DFT results

(110) La₄YAu₅ surface [P4/mmm], film 5.2 angstroms in thickness by r²SCAN => calculated energy band gap 0.0 eV
zirconium titanate (ZrTiO₄) [P4̄2₁m], (100) facet, film 4.7 angstroms in thickness by HSE06 => calculated energy band gap 5.3 eV [measured: bulk ZrTiO4 (alloy, Pbcn): band gap = 3.65 eV (diffuse reflectance at room temperature)]
W₃MoS₄Te₄, I incorporated on the S sublattice (I_{S}) (site 2 of 2) in a sheet, on 1 of 12 sublattice sites by HISS (remark: doubtful) => E_vac − E_VBM 4.5 eV
(100) InAl₂As₂Sb surface [I4̄m2], film 10.6 angstroms in thickness by HSE03 => E_vac − E_VBM 5.2 eV
CoNiAl [I41md], Ge substituting for Al (next to 2 Al, 6 Co and 4 Ni), 12.5% Ge by mBEEF => average DOS within approximately ±0.4 eV of the Fermi level 0.525 states/eV per atom, spin polarization around the Fermi energy -19.70 %, total magnetization of the cell 12.74 μ_B, maximum local spin moment 1.693 μ_B
(010) BaCF surface [C2/m], film 10.8 angstroms in thickness by r2SCAN+rVV10 => surface energy γ 0.7 J m-2
FeN2 [Pnnm] by PBEsol => total magnetic moment per atom 0.0 μB per atom
(100) YPtZnAl₂ surface [I4mm], film 12.2 angstroms in thickness by rev-vdW-DF2 => work function Φ 4.5 eV